Computed values

Formula  Symmetry  Theory  Elastic constant C33 [GPa]  Elastic constant C44 [GPa]  Elastic constant C66 [GPa]  observed
monoclinic cesium dihydrogen phosphate  P21/m, monoclinic  r²SCAN+D3  41.3  10.1  10.5  -
K2Hg(CN)4  Fd-3m  AM05  19.7  3.4  3.4  -
KF (potassium fluoride)  Fm-3m, cubic  LDA  96.3  13.6  13.6  C44 12.52 GPa (NaCl type, single crystal, 300 K, adiabatic)
DyVO4 (dysprosium vanadate)  I41/amd, tetragonal  rev-vdW-DF2  312  46.3  17.2  C66 15 GPa
aragonite-type strontium carbonate  -  rev-vdW-DF2  104  37.2  26.7  -
rock-salt VN  Fm-3m  vdW-DF-cx  675  128  128  VN (Fm-3m): C44 133 GPa (film, line-focus acoustic microscopy)
ZrSiS (zirconium silicon sulfide)  P4/nmm, tetragonal  LAK  156  90.1  124  -
δ3-molybdenum mononitride  -  revPBE  703  240  170  -
matlockite-type barium fluorochloride  P4/nmm, tetragonal  r²SCAN  65.1  21.1  24.4  C33 65.6 GPa (sound velocities), C44 20.4 GPa (sound velocities), C66 23.8 GPa (sound velocities)
Ni3Si (trinickel silicide)  Pm-3m, cubic  BEEF-vdW  296  127  127  -
BaMnF4  Cmc21  B3LYP  74.6  18.7  20.7  -
CuSe3Br  Pmna, orthorhombic  r²SCAN+D3  61.7  16.4  10.4  -
C15 CaAl2  Fd-3m, cubic  r²SCAN  125  45.2  45.2  -
rock salt lithium hydride  -  RPBE  74.1  46.6  46.6  C44 45.9 GPa (single crystal, 298 K, 7Li isotope, adiabatic)
CuAs2O4 (copper(II) metaarsenite)  P42/mbc, tetragonal  LAK  158  16.3  30.7  -
rock salt hafnium carbide  -  optB86b-vdW  536  171  171  C44 180 GPa (B1 NaCl, 298 K)
fcc silver  -  LAK  81.3  30.5  30.5  C44 46.1 GPa (single crystal)
chalcopyrite ZnGeAs2  I-42d  LDA  112  56.0  55.4  -
pyrite-type NiS2  Pa-3  rev-vdW-DF2  156  56.2  56.2  -
rock-salt SrSe  Fm-3m  r²SCAN+D4  107  23.1  23.1  -
scheelite-type PbWO4  I41/a  r²SCANh  101  25.9  41.5  -
Sr(NO3)2 (strontium nitrate)  Pa-3, cubic  AM05  38.4  15.1  15.1  C44 14.6 GPa (single crystal, 293 K, ultrasonic)
hcp Dy  P63/mmc  RPBE  79.1  25.3  25.9  C33 78.71 GPa (hexagonal, single crystal, 298 K), C44 24 GPa (α, hcp, 300 K), C66 26.4 GPa (hexagonal, single crystal, 4.2 K)
hexagonal holmium manganite  P63cm, hexagonal  HSE06+D3  362  110  61.6  -
rock salt lead telluride  Fm-3m, cubic  r²SCANh  117  15.9  15.9  C44 13.43 GPa (single crystal, 303.2 K)
hP12-tungsten diboride  P63/mmc, hexagonal  r²SCAN+rVV10  725  246  240  -
orthorhombic cobalt monophosphide  -  optB86b-vdW  329  117  121  -
antifluorite Be2B  Fm-3m  rev-vdW-DF2  263  136  136  -
γ-copper(I) iodide  -  AM05  58.6  25.2  25.2  C44 18.2 GPa (sphalerite)
L12-ordered CoPt3  -  vdW-DF2  214  68.0  68.0  C44 102 GPa (L12 ordered (Cu3Au type), single crystal, 300 K, inelastic neutron scattering)
Au  Fm-3m  r²SCAN+D3  182  31.6  31.6  C44 42 GPa (cubic, single crystal, 296.5 K)
α-BeH2  Ibam  r²SCAN+D4  96.7  33.9  26.1  -